With DFT-PBE, we obtain for face-centered cubic platinum an average volume per atom of 15.6 Å3/atom. Experiment gives it a volume of 15.08 Å³/atom (diffraction).

With DFT-PBEsol, we obtain for NaLiAl2Si4O12 (C2) an enthalpy of mixing ΔH$_{mix}$ from the C2/c end members NaAlSi$_2$O$_6$ and LiAlSi$_2$O$_6$ of 5.565 meV per atom.

With DFT-HSE06, we obtain for a (110) slab of gallium sesquisulfide (No. 44) (13.7 Å thick film) an ionization potential (IP) of 7.11 eV.

Calculations on the (0001) surface of hexagonal Gd2O3 (P-3m1) (17.5 Å film) with DFT-r2SCAN (remark: doubtful: it includes the strain energy of another functional's geometry) yield a surface energy of 0.87 J/m^2.